| crystal | space group | functional | result | expt. |
|---|---|---|---|---|
| Zn2PdLa | #63 | r2SCAN | La-site Vzz 7.22 ×10²¹ V/m²; (Vxx − Vyy)/Vzz at the La site 0.33; magnitude of the La quadrupole coupling constant 36.0 MHz; position of the highest-frequency peak in the lanthanum NQR spectrum 7.62 MHz; Pd-site Vzz 17.3 ×10²¹ V/m²; (Vxx − Vyy)/Vzz at the Pd site 0.13 | - |
| Ag2Ba5N2 | #12 | r²SCAN+rVV10 | formation energy per atom -0.43 eV/atom | - |
| C5H3NO3S | #33 | r²SCAN+rVV10 | electron mass parallel to the a-axis 6.8 m_0; electron effective mass along b 9.2 m_0; effective electron mass in the c direction 18 m_0 | - |
| Cu2GeSe3 | #9 | HSE06 | computed VBM–CBM gap 0.46 eV | band gap = 0.81 eV (300 K, optical absorption edge) |
| Ga2PtRhLa | #129 | r2SCAN | reflectivity (450 nm) 51 %; reflectivity (550 nm) 52 %; reflectivity (633 nm) 54 %; reflectivity (650 nm) 55 % | - |
| RbPO3 | Pnma | r2SCAN | band gap pressure coefficient 157 meV/GPa; computed band-gap deformation potential dE_g/d ln V -3.56 eV; computed logarithmic volume derivative of the minimum direct bandgap -3.56 eV; bulk modulus of elasticity 22.7 GPa | - |
| Al2PtPdLa | #129 | r2SCAN | C11 163 GPa; C12 77.6 GPa; C13 104 GPa; C33 149 GPa; C44 29.2 GPa; C66 0.6 GPa | - |
| PtMnSbO6 | #7 | r²SCAN+U | shear elastic modulus 82.8 GPa; elastic modulus 220 GPa; Poisson ratio 0.33; mass density 7.85 g/cm3; bulk modulus of elasticity 209 GPa; A^U 1.9 | - |
| CoLi3NaTeO6 | #5 | r²SCAN+U | electron effective mass m* along a direction tilted 4° from the reciprocal axis a* 0.59 m_0; electron effective mass along b 0.68 m_0; electron m* at 4° relative to the c axis 0.93 m_0 | - |
| Ti2Ni3Rh3 | Pmmm | r2SCAN | cell volume per atom 12.8 Å^3/atom | - |
| Nb5Ta2Ti5 | #12 | r2SCAN | ωp 3.00 eV; Fermi-surface rms average of vF 2.13 ×10⁵ m/s; λ × ρ0 13.2 ×10⁻¹⁶ Ω m²; minimum plasma energy ħω_p 2.80 eV; maximum Drude plasma frequency 3.27 eV; resistivity–mean free path product along the best axis 12.2 ×10⁻¹⁶ Ω m² | - |
| VLi2NaS4 | #121 | r2SCAN | closest V–S contact distance 2.15 Å; closest Li–S contact distance 2.46 Å; closest Na–S contact distance 2.81 Å | - |
| YNiZn2 | Cmcm | r2SCAN | real relative permittivity (n² − k²) at 633 nm -9.9; ε2 at 633 nm 15 | - |
| PdNiSrP2 | #119 | r2SCAN | distance between nearest phosphorus atoms 2.34 Å; closest Ni–P contact distance 2.41 Å; closest Pd–P contact distance 2.41 Å; closest Sr–P contact distance 3.15 Å | - |
| CdLi2Cl4 | #74 | r2SCAN | average QTAIM atomic volume of Li 3.8 Å3; average QTAIM atomic volume of Cd 15.7 Å3; average QTAIM atomic volume of Cl 31.8 Å3 | - |
| VTi | #129 | r2SCAN | Bader partial charge averaged over Ti sites 0.46 e; Bader partial charge averaged over V sites -0.46 e | - |